Simulation summary

## MgCdZnO3 (space group P-3m1, #164)
SevenNet-l3i5 (machine-learned potential) results
volume: 11.1 Å³ per atom

## CoAl2 (space group Fm-3m, #225)
SCAN+rVV10 results
volume: 14.4 Å³ per atom

## Cu2Sb-type MnAlGe (space group P4/nmm), -1% uniaxial strain along [001]
r2SCAN+rVV10 results
volume: 14.6 Å³ per atom
observed: unstrained MnAlGe (P4/nmm): volume = 15.15 Å³/atom (diffraction)

## MgTa2C (space group R-3m, #166)
PBEsol results
volume: 15.5 Å³ per atom

## Sn3Ge4C (space group P3m1), at 6 GPa
r2SCAN+D3(BJ) results
volume: 22.0 Å³ per atom

## ordered InTe0.25Se0.5S0.25 (space group Cm, #8)
LDA results
volume: 28.4 Å³ per atom

## NaAg3Br3I (space group P4/mmm)
vdW-DF-cx results
volume: 25.4 Å³ per atom

## Pt2AuCu (space group P4/mmm, #123)
PBEsol results
volume: 14.6 Å³ per atom

## cubic perovskite CsHgF3, (111)-plane biaxial strain: -3.6%
PBEsol results
volume: 18.7 Å³ per atom
observed: unstrained CsHgF3 (Pm-3m): volume = 19.09 Å³/atom (diffraction)

## Ta5W2 (space group R-3m)
vdW-DF-cx results
volume: 17.2 Å³ per atom

## WCu4Al3 (space group P4/mmm, #123)
HSE12+SOC results
remark: doubtful: it relaxed to a cell whose proportions differ from the given one's by over 8%
volume: 13.1 Å³ per atom

## GeSi2 (space group I4_1/amd, #141), uniaxial strain ε = -2% along [100]
GFN1-xTB (tight binding) results
volume: 22.6 Å³ per atom

## Al2SnGeSe3S (space group Cm)
LDA results
volume: 22.6 Å³ per atom

## In2Ga2STe3 (space group P3m1), +3% biaxial strain in the (0001) plane
PET-OMAD-S+D3(BJ) (machine-learned potential) results
volume: 29.4 Å³ per atom

## ordered Zn0.5Cd0.5SbP (space group P1, #1)
SG4 results
volume: 23.7 Å³ per atom

## BeHg3TeS3 (space group R3m, #160)
r2SCAN+SOC results
volume: 24.6 Å³ per atom